Simulation summary

Pt₂ZnAg [#123], neutral Zn-on-Pt antisite (Zn_Pt), 32-atom supercell, elemental reference states
functional: LDA
remark: doubtful: it includes the strain energy of another functional's geometry
energy of formation: -0.52 eV

PtCuAl4 [I422]
functional: MS2
near-Fermi-level density of states (DOS, window half-width ≈ 0.2 eV): 0.378 states/eV per atom

Si3C2Ge [I-4m2], (100) surface, 6.5 Å film
functional: PET-OMAD-S (machine-learned potential)
surface energy: 1.44 J/m²

silicon nitride, thin (0001)-oriented layer, approximately 7 Å thick
functional: HSE06@PBE
computed bandgap energy: 3.35 eV

B₂AsN [#8]
functional: r²SCAN
mean atomic volume: 9.4 Å^3/atom

SnSiO4 [Cmmm], (010) surface, 13.0 Å film
functional: SevenNet-l3i5 (machine-learned potential)
surface energy: 1.13 J/m²

Sn2SSe [R-3m], (11-20) surface, 8.3 Å film
functional: PBE
surface energy: 0.18 J/m²

Li₄BaN₂ [#141], (110) facet, 5.4 Å thick
functional: PET-OMAD-S (machine-learned potential)
surface energy: 0.91 J/m²

CuInAl, thin (110)-oriented layer, approximately 9 Å thick
functional: LDA
remark: doubtful
near-Fermi-level density of states (DOS, window half-width ≈ 0.2 eV): 0.490 states/eV per atom

CdI2-type iron(II) bromide [#164], free-standing 2D crystal, 2 ML
functional: rev-vdW-DF2
near-Fermi-level density of states (DOS, window half-width ≈ 0.2 eV): 0.955 states/eV per atom
spin polarization near the Fermi level: -100 %
largest atomic spin magnetic moment: 3.452 μ_B

ordered GaP₀.₅As₀.₂₅Sb₀.₂₅ [#160], Te on the As site (Te_As), substitution level 1/4
functional: PBEsol
lattice constant a: 4.046 angstrom
⟨d⟩ from the doped site to its 4 NNs: 2.683 angstrom
relative change in volume per atom: 2.609 %

In₂Ga₅P₇ [#44], neutral In vacancy (V_In), cell size N_atoms = 28
functional: PBEsol
remark: doubtful
total magnetization of the cell: 0.186 μ_B
largest atomic spin magnetic moment: 0.070 μ_B

zinc selenide, thin (11-20)-oriented layer, about 8 Å thick, with sulfur in place of the outermost selenium
functional: LDA
computed Eg^dir: 2.278 eV

Al₂NP [#156], (11-20) facet, 5.2 Å thick
functional: PBEsol
computed Eg^dir: 1.588 eV

zirconium germanate [#88]
functional: HSE06@PBE
computed bandgap energy: 5.97 eV

magnesium silicon nitride [#166], (11-20) facet, 8.5 Å thick
functional: HSE06@PBE
computed bandgap energy: 3.65 eV
experimental value: bulk MgSiN2 (wurtzite-type superstructure, orthorhombic, Pna21): band gap 5.6 eV (powder, X-ray absorption and emission spectroscopy)

BaSn [#63]
functional: PBE
mean atomic volume: 40.3 Å^3/atom
experimental value: volume 38.53 Å³/atom (diffraction)

ordered Mo₀.₇₅W₀.₂₅S₃ [#75]
functional: r2SCAN+D3(BJ)
calculated density: 3.762 g/cc
average nearest-neighbour interatomic distance: 2.154 angstrom
lattice constant a: 5.779 angstrom
unit cell dimension c: 11.32 angstrom
mean W–neighbor distance (5 nearest neighbors): 2.286 angstrom
mean Mo–neighbor distance (5 nearest neighbors): 2.292 angstrom

Pt3Au2Cu [C2/m]
functional: PET-MAD-S 1.6 (machine-learned potential)
lowest optical-branch frequency at the BZ center (negative for an imaginary mode): 56.08 cm⁻¹

NaBaCeAsO₆ [#216], neutral Na-on-Ce antisite (Na_Ce), cell size N_atoms = 40
functional: PBE
remark: doubtful: the moment doesn't fit the electron count, so bands are partly filled on this k-mesh
total magnetization of the cell: 2.336 μ_B
largest atomic spin magnetic moment: 0.144 μ_B

In₄Ga₂PNAs₄ [#21]
functional: PBE
energy relative to the composition-weighted average of In₂GaPAs₂ and In₂GaNAs₂ in their I-4m2 forms: -4.701 meV per atom

CdAsTe₃ [#12]
functional: PBE+D3(BJ)
calculated density: 6.121 g/cc
average nearest-neighbour interatomic distance: 2.652 angstrom
lattice constant a: 7.029 angstrom
lattice constant b: 12.23 angstrom
unit cell dimension c: 7.552 angstrom
lattice parameter β (conventional cell): 107.6 degrees

BaSrMnSnO₆ [#156]
functional: r²SCAN
remark: doubtful: it includes the strain energy of another functional's geometry
energy relative to the composition-weighted average of Ba₂MnSnO₆ and Sr₂MnSnO₆ in their P-3m1 forms: 6.542 meV per atom

BiSbSeTe₂ [#6], free-standing 2D crystal, 2 ML
functional: HSE06
remark: doubtful
VBM depth below vacuum: 5.01 eV